Calculations on AlB₃N₄ in Pmm2, no. 25 with SevenNet-0+D3(BJ) (machine-learned potential) yield a V/N of 10 Å3/atom.
Calculations on ordered In₀.₅Sc₀.₅N in P-4m2, no. 115 (under biaxial strain of +1% in the (001) plane) with PBEsol (remark: without LO-TO splitting) yield a highest phonon wavenumber at q = 0 (without LO–TO splitting) of 577 cm-1.
With LDA, we obtain for a nanosheet of TaHfS₂Te₂ (in-plane strain: +0.5%, biaxial) a work function φ of 4.8 eV.
Calculations on Ga₂InPAs₂ in P3m1, no. 156 with r2SCAN yield a Hill shear modulus of 40.98 GPa, a Young's modulus (Voigt–Reuss–Hill average) of 102.7 GPa, a c11 of 128.2 GPa, a c12 of 40.11 GPa and a c13 of 34.97 GPa.
With PBEsol, we obtain for GeSi2N4 in R3m (at 8 GPa) an electron band mass of 0.37 m_e.
With MACE-MPA-0 (machine-learned potential), we obtain for WVN2 in P4/mmm (remark: without LO-TO splitting) a highest phonon wavenumber at q = 0 (without LO–TO splitting) of 387 cm-1.
Calculations on Ge₂N₂O in Cc, no. 9 (-0.5% uniaxial deformation along [010]) with optB86b-vdW yield an orientationally averaged effective hole mass (harmonic average) of 1.905 m_e.
With PBEsol, we obtain for a nanosheet of MnPbCl₂I₂ (in-plane strain: +1.2%, biaxial) a computed electronic band gap of 1.9 eV.
With r2SCAN, we obtain for CuPt-ordered InP₀.₅As₀.₅ ((10-10)-plane biaxial strain: +3%, cell clamped out of plane) an energy relative to the unstrained structure of 21.03 meV/atom and a mean biaxial stress (tension positive) of 3.893 GPa.
Calculations on ZnSnO3 in C2/m (-3% uniaxial strain along [001]) with PW91 yield a V/N of 13 Å3/atom.
In experiments on Co3Ti (Pm-3m), the volume is 11.80 Å³/atom (diffraction). With PBE, we obtain for L12 Co₃Ti a V/N of 12 Å3/atom.
As measured, unstrained LiNiO2 (R-3m) has a band gap of 0.4 eV (powder). Calculations on LiNiO2 in C2/m (+1.5% biaxial strain in the (100) plane) with PBEsol yield a computed electronic band gap of 0.0 eV.
Calculations on CoNiSi in F-43m (on the lattice of PtNiSi) with LDA (VWN) yield a magnetization M of 0.5 Bohr magnetons per atom.
As measured, AlYO3 (perovskite, Pnma) has a formation enthalpy of -1813.4 kJ/mol (298 K). With MACE-MPA-0+D3(BJ) (machine-learned potential), we obtain for AlYO₃ in C2/m, no. 12 an E_form of -3.3 eV/atom.
Calculations on ordered HfS₁.₂Se₀.₈ in P3m1, no. 156 ((0001)-plane biaxial strain: +2%, cell clamped out of plane) with PBE+D3(BJ) yield an energy relative to the unstrained structure of 7.670 meV/atom and a mean biaxial stress (tension positive) of 2.982 GPa.
With LDA, we obtain for ordered AlP₀.₅Sb₀.₅ in P4/mmm, no. 123 an E_form of 0.0 eV/atom.